{"formula": "BaRuIrAs2", "sg": "I-4m2", "xc": "PET-OMAD-S (machine-learned potential)", "bulk modulus [GPa]": 83}
{"formula": "C5 Si4 Sn1", "sg": "I-4", "xc": "GFN1-xTB (tight binding)", "volume [Å³/atom]": 11.6}
{"formula": "Al1 Ge1 Mn2", "sg": "I4mm", "xc": "DFT-PBEsol", "elastic Debye temperature [K]": 538.3}
{"formula": "Al1 Cu1 Pt2", "sg": "Cmmm", "xc": "HISS", "density of states within about 0.2 eV of the Fermi level [states/eV per atom]": 0.203, "mean Fermi velocity [10⁵ m/s]": 11.04, "energy relative to the I4/mmm structure [meV/atom]": 60.32}
{"formula": "ScVO4", "sg": "P2/c", "case": "at 12 GPa", "expt.": "ScVO4 (I41/amd) at ambient pressure: volume 11.72 Å³/atom (diffraction)", "xc": "PET-OMAD-S (machine-learned potential)", "volume [Å³/atom]": 9.4}
{"formula": "anticotunnite Li2O", "case": "+2.4% (001) biaxial strain", "expt.": "unstrained Li2O (Fm-3m): volume 8.19 Å³/atom (diffraction)", "xc": "r2SCAN+D3(BJ)-ATM", "volume [Å³/atom]": 7.7}
{"formula": "Al2 O8 Si2 Sr1", "sg": "P-3", "xc": "WC", "remark": "doubtful: it includes the strain energy of another functional's geometry", "formation energy [eV/atom]": -3.00}
{"formula": "Fr2MoOI5", "sg": "I4mm", "case": "-4.5% uniaxial strain along [110], other dimensions held", "xc": "LAK", "remark": "not the ground state", "magnetic moment [μB/atom]": 0.11}
{"formula": "EuAgSn3", "sg": "I4mm", "xc": "DFT-r2SCAN", "remark": "without LO-TO splitting", "highest zone-center phonon [cm-1]": 178}
{"formula": "As1 Au1 Cu1 O4", "sg": "I-4", "xc": "DFT-HSE06", "volume [Å³/atom]": 13.5}
{"formula": "In1 N2 Sc1", "sg": "P-4m2", "case": "uniaxial strain ε = +0.75% along [001]", "xc": "rSCAN", "volume [Å³/atom]": 15.0}
{"formula": "TaMo3Se7Te", "sg": "P3m1", "case": "at 4.5 GPa", "xc": "HSE06+D3(BJ)", "volume [Å³/atom]": 18.6}
{"formula": "Cl1 Cs1 H1 O1 Rb1", "sg": "P1", "case": "(001)-plane biaxial strain: +1.5%, cell clamped out of plane", "xc": "evGW0@r2SCAN", "theoretical smallest direct gap [eV]": 6.063}
{"formula": "Al3 As6 Ga4 N1", "sg": "R3m", "xc": "DFT-HSE06", "electron effective mass [m_e]": 0.11}
{"formula": "La2 Se3", "sg": "C2/m", "xc": "DFT-PBEsol", "remark": "without LO-TO splitting", "highest zone-center phonon [cm-1]": 177}
{"formula": "Lu1 Se4 Ta1", "sg": "P2/c", "case": "-3% axial strain along [010] at fixed cross-section", "xc": "DFT-HSE06", "mean distance to the nearest neighbour [Å]": 2.551, "shortest distance from Lu to its first shell of neighbours [Å]": 2.847, "longest distance from Lu to its first shell of neighbours [Å]": 2.982}
{"formula": "Co3 N1", "sg": "P-6m2", "xc": "PBEsol+DMFT", "largest lasting moment of a d shell in the paramagnet [μB]": 1.201, "largest instantaneous moment of a d shell [μB]": 1.752, "mass enhancement of the quasiparticles": 2.354}
{"formula": "Ta2Mo3", "sg": "Fmmm", "xc": "TM", "theoretical band gap [eV]": 0.00}
{"formula": "La1 Sn1 Y2", "sg": "P4/mmm", "xc": "WC", "remark": "doubtful", "mean Fermi velocity [10⁵ m/s]": 2.726}
{"formula": "As2 Se3", "sg": "P-3m1", "case": "+2.4% (0001) biaxial strain", "expt.": "unstrained As2 Se3 (phase not stated): smallest direct gap 2.0 eV (single crystal, 300 K, optical absorption)", "xc": "mBJ", "theoretical smallest direct gap [eV]": 0.796}
{"formula": "infinite-layer SrCuO2", "sg": "P4/mmm", "case": "+1.2% uniaxial strain along [110]", "expt.": "unstrained SrCuO2 (phase not stated): optical gap 1.8 eV", "xc": "DFT (LDA)", "theoretical band gap [eV]": 0.00}
{"formula": "W2TiCr3", "sg": "Amm2", "xc": "DFT-r2SCAN", "lowest optical phonon at the zone centre (negative if imaginary) [cm⁻¹]": 151.4}
{"formula": "TaW3Ru2", "sg": "Cmmm", "xc": "DFT-PBEsol", "volume [Å³/atom]": 15.3}
{"formula": "C1 N3 Nb2 V2", "sg": "Pmm2", "xc": "MGGAC", "density of states within about 0.2 eV of the Fermi level [states/eV per atom]": 0.497}